First-principles data

PET-OMAD-S (machine-learned potential) run on Au₂InSbSn₂ (P-4m2, tetragonal) finished: atomic volume = 24.8 Å³/atom
r²SCAN+D3(BJ) run on Sr2AuAs (Fm-3m) finished: atomic volume = 27.0 Å³/atom
r²SCAN+rVV10 run on Ta2W2S7Se (P3m1) finished: atomic volume = 19.0 Å³/atom
PET-OMAD-S (machine-learned potential) run on VTaC2 (P4mm) finished: atomic volume = 10.0 Å³/atom
LDA run on GaMg₂ (P6₃/mmc, hexagonal) finished: atomic volume = 20.2 Å³/atom [experimental value: GaMg2 (P-62c): volume = 20.15 Å³/atom (diffraction)]
PET-MAD-S 1.6 (machine-learned potential) run on CaI₄Sr (Cmmm, orthorhombic) finished: atomic volume = 45.7 Å³/atom
PET-OMAD-S (machine-learned potential) run on AlAs₃B₄N₂ (R3m, rhombohedral) finished: atomic volume = 11.6 Å³/atom
PET-MAD-S 1.6 (machine-learned potential) run on BaO₃Si (R-3m, rhombohedral), [1-100] axis strained uniaxially by -3% finished: atomic volume = 11.7 Å³/atom
LDA run on InN₂Sc (P3m1, trigonal), at p = 4 GPa finished: atomic volume = 13.9 Å³/atom
r2SCAN run on LiS₂Y (P4/mmm, tetragonal) finished: atomic volume = 20.2 Å³/atom
r²SCAN+rVV10 run on CoPdSi (F-43m, cubic) finished: atomic volume = 13.4 Å³/atom
r2SCAN run on SrMgInAl2 (Imm2) finished: atomic volume = 24.9 Å³/atom
r²SCANh run on KRbIn2As2O (Cm) finished: atomic volume = 26.7 Å³/atom
PBEsol run on CeCo₂P₂ (I4/mmm, tetragonal) (remark: doubtful) finished: atomic volume = 13.8 Å³/atom
LDA run on Cd₃N₂ (R-3c, rhombohedral) finished: atomic volume = 14.8 Å³/atom
LDA run on Sr2ZrAlO6 (Fm-3m) finished: atomic volume = 12.0 Å³/atom
MACE-MPA-0 (machine-learned potential) run on I₄MnRb₂ (I4/mmm, tetragonal), biaxial ε_∥ = -0.75%, (001) plane finished: atomic volume = 44.6 Å³/atom
r2SCAN run on BaCaCdS3 (Cmcm) finished: atomic volume = 26.1 Å³/atom
PBEsol run on Ba₂O₆TaZr (P4/mmm, tetragonal) finished: atomic volume = 14.0 Å³/atom
PBEsol run on hcp Zn finished: atomic volume = 13.9 Å³/atom [experimental value: volume = 15.21 Å³/atom (diffraction)]
PBEsol run on H₄KRb₃ (Pm-3m, cubic) finished: atomic volume = 25.1 Å³/atom
MS2 run on Ag₂RuZr (I4/mmm, tetragonal) finished: atomic volume = 16.6 Å³/atom
r²SCAN+rVV10 run on AgH₂Ti₂ (I4/mmm, tetragonal) finished: atomic volume = 10.9 Å³/atom
HSE06 run on H₆MnNa₃ (R-3, rhombohedral) finished: atomic volume = 10.8 Å³/atom
HSE06 run on F₄La₂O₂Sr (I4/mmm, tetragonal) finished: atomic volume = 14.9 Å³/atom
r2SCAN run on CuO₆V₂ (P-1, triclinic), [001] axis strained uniaxially by -1% finished: atomic volume = 12.2 Å³/atom
PBEsol run on Ca₃SnTe₄ (Pm-3m, cubic) finished: atomic volume = 31.4 Å³/atom
rVV10 run on Mo₃S₂Se₆Ti (P3m1, trigonal), biaxial ε_∥ = -4.5%, (0001) plane finished: atomic volume = 19.6 Å³/atom
MACE-MPA-0 (machine-learned potential) run on AsLaNZn (R3m, rhombohedral) (remark: doubtful: it relaxed to a cell whose proportions differ from the given one's by over 8%) finished: atomic volume = 21.4 Å³/atom
PET-OMat-S (machine-learned potential) run on RbBeCl3 (Cmc21) finished: atomic volume = 29.4 Å³/atom
PET-OMat-S (machine-learned potential) run on Br₂Pt (P2₁/c, monoclinic) finished: atomic volume = 33.2 Å³/atom
PBEsol run on WC-type SeZr (P-6m2, hexagonal) finished: atomic volume = 19.4 Å³/atom